Benchmark for C9H10O3 (P21)

### Volume
| source | value | notes |
|---|---|---|
| r2SCAN+rVV10 | 8.97 Å³/atom | calculated |
| experiment | 9.48 Å³/atom | 122 K, diffraction |